Computed values

| Formula | Symmetry | Case | Theory | Remark | Result | experimental value |
|---|---|---|---|---|---|---|
| ruthenium monoboride (RuB) | Immm | - | GGA-PBEsol | - | cell volume per atom 10.1 Å³ per atom | - |
| ordered In₀.₂₅Al₀.₇₅P | Pmm2 | on the lattice of InAl3As4 | HSE06 | - | average nearest-neighbour interatomic distance 2.475 Å; mean distance between the phosphorus site and the 4 closest atoms 2.506 Å | - |
| In₂Al₅As₆Sb | R3m | - | vdW-DF-cx | - | calculated E_gap 0.00 eV | - |
| ordered Mg₀.₄Cd₀.₂Zn₀.₄O | R3̄m | +1.5% uniaxial strain along [1-100], other dimensions held | PET-MAD-S 1.6 (machine-learned potential) | - | strain energy per atom 1.958 meV/atom; uniaxial tensile stress (negative in compression) 4.029 GPa | - |
| Mg2Ta2O7 | C2/m | - | HSE06 | - | calculated minimum direct band gap 5.668 eV | - |
| Li₂CdI₄ | I4̄2m | - | B3LYP+SOC | without LO-TO splitting | highest-frequency Γ mode without LO–TO splitting 254 cm^-1 | - |
| CuPt | R-3m | - | r²SCAN | - | lowest optical-branch frequency at the BZ center (negative for an imaginary mode) 48.98 cm^-1 | - |
| TeSeO₆ | R3̄ | +1.2% uniaxial strain along [0001] | r²SCAN | - | low-frequency dielectric constant 17.4 | - |
| Ba₂Ag₂Cd₂S₅ | C2/m | - | GGA-PBEsol | - | formation energy per atom -1.05 eV/atom | - |
| CaZrP2O8 | C2/m | - | HSE06 | - | calculated minimum direct band gap 5.570 eV | - |
| Si4GeSn3 | Pmm2 | +0.8% biaxial strain in the (010) plane | GFN1-xTB (tight binding) | - | lowest optical-branch frequency at the BZ center (negative for an imaginary mode) 46.04 cm^-1 | - |
| ordered Cd₀.₂₅Zn₀.₇₅Se | P4̄3m | on the lattice of MgZn3Se4 | HSE06 | - | calculated E_gap 2.16 eV | Cd0.25Zn0.75Se (alloy, F-43m): band gap = 2.46 eV (film, 15 K, photoluminescence) |
| La₂NiZn | Amm2 | +3% biaxial strain in the (001) plane | HISS | - | lowest optical-branch frequency at the BZ center (negative for an imaginary mode) 45.19 cm^-1 | - |
| TiPd₂Zn | P4/mmm | - | r²SCAN | - | mass density 9.112 g/cm³; average nearest-neighbour interatomic distance 2.691 Å; cell length a 3.234 Å; unit-cell edge length c 5.681 Å; mean distance between the zinc site and the 14 closest atoms 2.867 Å | - |
| CaMg₂NBi | P4/mmm | - | r2SCAN+D3(BJ) | doubtful: the gap is so narrow that the bands may be crossed or inverted | calculated minimum direct band gap 0.126 eV | - |
| ordered In₀.₅Ga₀.₅As₀.₅Sb₀.₅ | P4mm | +1.5% biaxial strain in the (001) plane | LDA | - | cell volume per atom 25.1 Å³ per atom | - |
| MgGa2GeN4 | Pm | - | GGA-PBEsol | - | aggregate shear-wave velocity VS 4.186 km/s; θD from elastic constants 612.9 K | - |
| Ni2CuAl | P4/mmm | - | RPA@r2SCAN | - | formation energy per atom -0.35 eV/atom | Ni2CuAl (alloy, Pm-3m): formation enthalpy = -155.6 kJ/mol (high-temperature direct reaction calorimetry) |
| Ge | P43212 | +3% biaxial strain in the (001) plane, other dimensions held | GGA-PBEsol | without LO-TO splitting | highest-frequency Γ mode without LO–TO splitting 261 cm^-1 | unstrained Ge (diamond, Fd-3m): highest zone-centre phonon = 300.7 cm⁻¹ (single crystal, 298 K, Raman scattering) |
| Fe₃Ni₂ | C2/m | - | GGA-PBEsol | - | lowest optical-branch frequency at the BZ center (negative for an imaginary mode) 50.66 cm^-1 | - |
| Ni3PdAg | C2/c | - | BLYP | - | calculated E_gap 0.00 eV | - |
| LuSc₃S₄F₄ | I4mm | +1.5% biaxial strain in the (110) plane | r²SCAN | - | cell volume per atom 14.4 Å³ per atom | - |
| α-bismuth(III) telluride | - | -1.5% uniaxial strain along [11-20] | rev-vdW-DF2 | without LO-TO splitting | highest-frequency Γ mode without LO–TO splitting 140 cm^-1 | unstrained Bi2Te3 (rhombohedral, R-3m): highest zone-centre phonon = 133 cm⁻¹ (300 K, Raman) |
| Al2TaNbO8 | Imm2 | - | MACE-MPA-0 (machine-learned potential) | - | aggregate shear-wave velocity VS 4.223 km/s; θD from elastic constants 635.8 K | - |